Simulation summary

At the PBEsol level, vacancy-ordered double perovskite Cs2SnBr6 (Fm-3m) shows a Hill shear modulus of 6.14 GPa, a Young's modulus E in the Hill approximation of 15.54 GPa, an elastic stiffness coefficient c11 of 16.89 GPa, an elastic stiffness coefficient c12 of 8.15 GPa and an elastic stiffness coefficient c44 of 7.71 GPa.
At the r2SCAN+SOC level, InF₃ (Pm-3m) shows a Hill shear modulus of 36.66 GPa, a Young's modulus E in the Hill approximation of 97.62 GPa, an elastic stiffness coefficient c11 of 240.6 GPa, an elastic stiffness coefficient c12 of 24.54 GPa, an elastic stiffness coefficient c44 of 14.11 GPa and a ν_H of 0.332.
According to PET-MAD-S 1.6 (machine-learned potential), PdSi (P2₁3) has a Hill shear modulus of 21.06 GPa, a Young's modulus E in the Hill approximation of 60.31 GPa, an elastic stiffness coefficient c11 of 171.1 GPa, an elastic stiffness coefficient c12 of 136.1 GPa, an elastic stiffness coefficient c44 of 23.85 GPa and a ν_H of 0.432.
According to SevenNet-0 (machine-learned potential), Ge₃Sn₃N₈ (Cc) has a Hill shear modulus of 52.81 GPa, a Young's modulus E in the Hill approximation of 138.2 GPa, a ν_H of 0.309, a calculated Vickers hardness (empirical relation) of 7.974 GPa, a longitudinal sound velocity v_l (polycrystalline) of 5.922 km/s and a transverse wave speed c_T in a polycrystalline solid of 3.115 km/s.
At the r2SCAN level, Cu₂InAlO₄ (P-3m1) shows a Hill shear modulus of 52.22 GPa, a Young's modulus E in the Hill approximation of 141.1 GPa, an elastic stiffness coefficient c11 of 211.2 GPa, an elastic stiffness coefficient c12 of 91.81 GPa and an elastic stiffness coefficient c13 of 110.0 GPa.
According to Stillinger-Weber (force field), Hg₃Se₂Te (Imm2) has a Hill shear modulus of 16.92 GPa, a Young's modulus E in the Hill approximation of 45.41 GPa, a ν_H of 0.342, a longitudinal sound velocity v_l (polycrystalline) of 2.930 km/s, a transverse wave speed c_T in a polycrystalline solid of 1.435 km/s and a Debye temperature from elastic constants of 154.6 K.
At the Stillinger-Weber (force field) level, Cd₅Se₄Te (I-4m2) shows a Hill shear modulus of 27.71 GPa, a Young's modulus E in the Hill approximation of 70.23 GPa, an elastic stiffness coefficient c11 of 87.36 GPa, an elastic stiffness coefficient c12 of 26.32 GPa, an elastic stiffness coefficient c13 of 36.09 GPa and an elastic stiffness coefficient c33 of 81.56 GPa.
According to MACE-MPA-0 (machine-learned potential), Ba₂SnPbO₆ (P4/mmm) has a Hill shear modulus of 65.28 GPa, a Young's modulus E in the Hill approximation of 164.3 GPa, an elastic stiffness coefficient c11 of 214.6 GPa, an elastic stiffness coefficient c12 of 66.41 GPa, an elastic stiffness coefficient c13 of 61.44 GPa and an elastic stiffness coefficient c33 of 212.1 GPa.
At the SevenNet-0 (machine-learned potential) level, HfWN (P31m) shows a Hill shear modulus of 70.75 GPa, a Young's modulus E in the Hill approximation of 194.6 GPa, an elastic stiffness coefficient c11 of 353.2 GPa, an elastic stiffness coefficient c12 of 211.3 GPa, an elastic stiffness coefficient c13 of 212.0 GPa and an elastic stiffness coefficient c33 of 366.3 GPa.
According to EAM (force field), Fe₃Co₂Ni₇ (Pmm2) has a Hill shear modulus of 65.65 GPa, a Young's modulus E in the Hill approximation of 173.2 GPa, a ν_H of 0.319, a longitudinal sound velocity v_l (polycrystalline) of 5.343 km/s, a transverse wave speed c_T in a polycrystalline solid of 2.755 km/s and a Debye temperature from elastic constants of 411.2 K.
According to PBEsol+U, HgZnTe₂ (P-4m2) has a Hill shear modulus of 18.21 GPa, a Young's modulus E in the Hill approximation of 48.28 GPa, an elastic stiffness coefficient c11 of 74.60 GPa, an elastic stiffness coefficient c12 of 25.06 GPa and an elastic stiffness coefficient c13 of 38.55 GPa.
According to RPBE, Te (P3₁21) has a Hill shear modulus of 11.38 GPa, a Young's modulus E in the Hill approximation of 28.57 GPa, an elastic stiffness coefficient c11 of 26.05 GPa, an elastic stiffness coefficient c12 of 8.79 GPa and an elastic stiffness coefficient c13 of 18.16 GPa. Experimentally, Te (P3121) has a shear modulus of 16 GPa (trigonal), a Young's modulus of 41 GPa, a C11 of 32.7 GPa (single crystal, 295 K, sound velocity), a C12 of 9.1 GPa (single crystal) and a C13 of 24.9 GPa (trigonal, single crystal, constant electric field).
According to MACE-MPA-0 (machine-learned potential), Ba₁₀InAl₁₀Pb (Pmm2) has a Hill shear modulus of 17.41 GPa, a Young's modulus E in the Hill approximation of 43.60 GPa, a ν_H of 0.252, a longitudinal sound velocity v_l (polycrystalline) of 3.412 km/s, a transverse wave speed c_T in a polycrystalline solid of 1.964 km/s and a Debye temperature from elastic constants of 202.7 K.
At the SevenNet-0 (machine-learned potential) level, InGaNSb (Pmm2) (remark: doubtful: it relaxed to a cell whose proportions differ from the given one's by over 8%) shows a Hill shear modulus of 6.93 GPa and a Young's modulus E in the Hill approximation of 19.47 GPa.
At the PET-OMat-S (machine-learned potential) level, Ca3Ce3Sn2 (Pmmm) shows a Hill shear modulus of 23.41 GPa and a Young's modulus E in the Hill approximation of 56.39 GPa.
At the PET-OMAD-S (machine-learned potential) level, Zn₃SnTe₄ (P4/mmm) shows a Hill shear modulus of 20.12 GPa, a Young's modulus E in the Hill approximation of 53.88 GPa, an elastic stiffness coefficient c11 of 84.74 GPa, an elastic stiffness coefficient c12 of 49.08 GPa, an elastic stiffness coefficient c13 of 31.02 GPa and an elastic stiffness coefficient c33 of 111.7 GPa.
At the MACE-MPA-0+D3(BJ) (machine-learned potential) level, Cu₂InScO₄ (P312) shows a Hill shear modulus of 34.12 GPa, a Young's modulus E in the Hill approximation of 94.15 GPa, an ω_max(Γ) of the simulation cell of 706.2 cm^-1, a ΔE relative to the P-3m1 configuration of 26.83 meV atom⁻¹, a ν_H of 0.380 and a longitudinal sound velocity v_l (polycrystalline) of 5.701 km/s.
At the PET-OMat-S (machine-learned potential) level, Sc₃SnGe (Pm-3m) shows a Hill shear modulus of 37.08 GPa, a Young's modulus E in the Hill approximation of 92.98 GPa, an elastic stiffness coefficient c11 of 177.9 GPa, an elastic stiffness coefficient c12 of 5.38 GPa, an elastic stiffness coefficient c44 of 19.35 GPa and a ν_H of 0.254.
According to GFN1-xTB (tight binding), In2Ga3AlP6 (P3m1) has a Hill shear modulus of 33.94 GPa, a Young's modulus E in the Hill approximation of 87.88 GPa, an elastic stiffness coefficient c11 of 116.9 GPa, an elastic stiffness coefficient c12 of 49.91 GPa, an elastic stiffness coefficient c13 of 40.24 GPa and an elastic stiffness coefficient c33 of 149.6 GPa.
At the MACE-MPA-0 (machine-learned potential) level, MgAl2HfO6 (P4/mmm) shows a Hill shear modulus of 118.6 GPa, a Young's modulus E in the Hill approximation of 296.8 GPa, an elastic stiffness coefficient c11 of 348.2 GPa, an elastic stiffness coefficient c12 of 118.8 GPa, an elastic stiffness coefficient c13 of 120.2 GPa and an elastic stiffness coefficient c33 of 376.9 GPa.
At the MACE-MPA-0 (machine-learned potential) level, Al₄NPAs₂ (R3m) shows a Hill shear modulus of 27.06 GPa, a Young's modulus E in the Hill approximation of 73.43 GPa, an elastic stiffness coefficient c11 of 105.1 GPa, an elastic stiffness coefficient c12 of 68.65 GPa, an elastic stiffness coefficient c13 of 61.58 GPa and an elastic stiffness coefficient c33 of 199.1 GPa.
At the PET-OMat-S (machine-learned potential) level, Mg₅Co₉As₇ (P-6) shows a Hill shear modulus of 41.54 GPa, a Young's modulus E in the Hill approximation of 112.2 GPa, an elastic stiffness coefficient c11 of 181.9 GPa, an elastic stiffness coefficient c12 of 107.1 GPa, an elastic stiffness coefficient c13 of 96.45 GPa and an elastic stiffness coefficient c33 of 166.4 GPa.
At the MACE-MPA-0+D3(BJ) (machine-learned potential) level, Mg2Cd4Se3Te3 (P3m1) shows a Hill shear modulus of 12.10 GPa, a Young's modulus E in the Hill approximation of 33.04 GPa, an elastic stiffness coefficient c11 of 59.16 GPa, an elastic stiffness coefficient c12 of 36.08 GPa, an elastic stiffness coefficient c13 of 28.82 GPa and an elastic stiffness coefficient c33 of 63.09 GPa.
At the PBEsol level, epsilon-FeSi (P213) shows a Hill shear modulus of 149.3 GPa, a Young's modulus E in the Hill approximation of 371.1 GPa, an elastic stiffness coefficient c11 of 417.6 GPa, an elastic stiffness coefficient c12 of 151.7 GPa, an elastic stiffness coefficient c44 of 161.3 GPa and a ν_H of 0.243. In experiments on FeSi (P213), the shear modulus is 116.5 GPa (ultrasonic interferometry with synchrotron X-rays), the Young's modulus is 310 GPa, the C11 is 316.7 GPa (single crystal, 300 K), the C12 is 112.9 GPa (single crystal, 292.8 K, ultrasonic pulse-echo) and the C44 is 125.2 GPa (single crystal, 300 K).